revPBE+D3 run on ice VIII (H2O) (space group I41/amd), -0.5% biaxial strain in the (001) plane finished: E_strained − E_unstrained = 0.068 meV/atom, average in-plane stress (tensile positive) = -0.392 GPa
PBEsol run on barium iron vanadium oxide Ba2FeVO6 (space group Pmm2, No. 25), under uniaxial strain of -0.8% in the [100] direction finished: net magnetization = 0.4 Bohr magnetons per atom
PBE+U run on barium lanthanum nickel oxide Ba2LaNi3O7 (space group Pmmm, No. 47) finished: net magnetization = 0.4 Bohr magnetons per atom
PET-MAD-S 1.6 (machine-learned potential) run on intermetallic AgInSn (space group Cm, No. 8), -1% (010) biaxial strain (remark: doubtful) finished: E_strained − E_unstrained = 0.989 meV/atom, average in-plane stress (tensile positive) = -0.729 GPa
PBE run on Fe4Ti4Ge5Sn2 (space group Fmm2, No. 42) finished: largest single-site spin moment (m_max) = 1.670 Bohr magnetons
PBEsol run on lead bismuth zirconium oxide PbBi2ZrO6 (space group R32, No. 155) finished: volume = 16 A^3/atom
HSE06@PBE run on TaO2F (space group P4/mmm, No. 123), under uniaxial strain of +1.5% in the [110] direction finished: computed minimum direct energy gap = 4.254 eV [experiment: unstrained TaO2F (perovskite-type with empty A site, Pm-3m): band gap 4.1 eV (powder, diffuse reflectance)]
PBE run on intermetallic ZrCoBi (space group F-43m, No. 216), +1.5% (110) biaxial strain (remark: doubtful) finished: hole effective mass (harmonic mean over directions) = 0.425 mₑ
PBEsol run on strontium aluminum zirconium oxide SrAl2ZrO6 (space group R32, No. 155) finished: volume = 10 A^3/atom
PBEsol run on indium manganese iron oxide In2MnFeO6 (space group P-6m2, No. 187), +3% (0001) biaxial strain finished: volume = 12 A^3/atom
PBEsol run on intermetallic CoAgAl2 (space group P4/mmm, No. 123) (remark: without LO-TO splitting) finished: ω_max(Γ) = 354 cm^-1
PBEsol run on bismuth ruthenium vanadium oxide Bi2RuVO6 (space group P4/mmm, No. 123), at 8 gigapascals finished: volume = 11 A^3/atom
LDA run on wurtzite AlSb finished: K0 = 56 GPa [experiment: AlSb (zincblende, F-43m): bulk modulus 58.2 GPa]
r2SCAN run on Co6MgSi4Ge2 (space group P3m1, No. 156), +1% (0001) biaxial strain finished: computed band gap Eg = 0.0 eV
r2SCAN run on magnesium cadmium tin oxide MgCdSn2O6 (space group R3, No. 146), -0.5% (0001) biaxial strain finished: computed band gap Eg = 2.4 eV
vdW-DF-cx run on In4AlP5 (space group R3m), +2% uniaxial strain along [0001] finished: electron band mass = 0.08 mₑ
MACE-MPA-0 (machine-learned potential) run on SnMg4SiO8 (space group F-43m, No. 216) finished: aggregate compressional wave velocity VP = 8.062 km s⁻¹, transverse acoustic velocity vT in polycrystalline form = 4.445 km s⁻¹, θD from the mean sound velocity = 667.1 K
PBEsol run on sodium lithium chloride Na3LiCl4 (space group P-43m, No. 215) finished: ΔHf = -1.8 eV/atom
PBE run on strontium hafnium copper antimonide SrHfCu2Sb4 (space group P4mm, No. 99), at 2 gigapascals finished: dilatation ΔV/V = -3.167 %
LDA run on AlBN2 (space group Cmm2) (remark: doubtful: it includes the strain energy of another functional's geometry) finished: ΔHf = -1.1 eV/atom
PBE+D3(BJ) run on bismuth telluride Bi2Te3 (space group R-3m, No. 166), +1.2% (0001) biaxial strain finished: E_strained − E_unstrained = 1.888 meV/atom, average in-plane stress (tensile positive) = 0.734 GPa
PBEsol run on Ti2N (space group P-3m1) finished: ab-plane ρ × λ = 8.178 10⁻¹⁶ Ω m², ρ0 × λ (∥ c) = 6.892 10⁻¹⁶ Ω m²
HSE03 run on Pb2ZrSnO6 (space group I4mm), +1% biaxial strain in the (001) plane finished: computed band gap Eg = 3.4 eV
Tersoff (force field) run on SiGe (space group P-3m1, No. 164), +4.5% biaxial strain in (0001), no Poisson relaxation finished: E_strained − E_unstrained = 53.09 meV/atom, average in-plane stress (tensile positive) = 8.044 GPa